DFT results

DFT (PBE) predicts that alpha-Si3N4 (+1.6% biaxial strain in the (10-10) plane) has a calculated energy band gap of 4.63 eV. In the lab, unstrained Si3N4 (P31c) shows an optical gap of 5.6 eV (powder, diffuse reflectance edge).